We ran HSEsol on Ge2VBiS5 [P3m1, trigonal] (pressure: 1.5 GPa) and found that its largest spin moment on one atom is 1.839 μB.
Measurements on unstrained Sr3Fe2O5 (Immm) find an ordered moment of 2.76 μB (for Fe, 1.4 K, neutron powder diffraction). We ran HSEsol on Sr3Fe2O5 [Immm, orthorhombic] ((001) plane strained biaxially by -0.5%) and found that its largest spin moment on one atom is 3.346 μB.
We ran PBE on Sc2Ir5NiB2 [P4/mbm, tetragonal] and found that its largest spin moment on one atom is 0.460 μB.
We ran LDA+U on a sheet of MnCl2 and found that its largest spin moment on one atom is 4.426 μB.
When Hf2Ta2Fe2C [I-4m2] is calculated with PBE, the largest spin moment on one atom is 0.040 μB.
When LiPtCrF6 [P-31c, trigonal] is calculated with PBE+U, the largest spin moment on one atom is 2.860 μB.
When Rb2B2VO6 [R-3m] is calculated with PBE+U, the largest spin moment on one atom is 1.050 μB.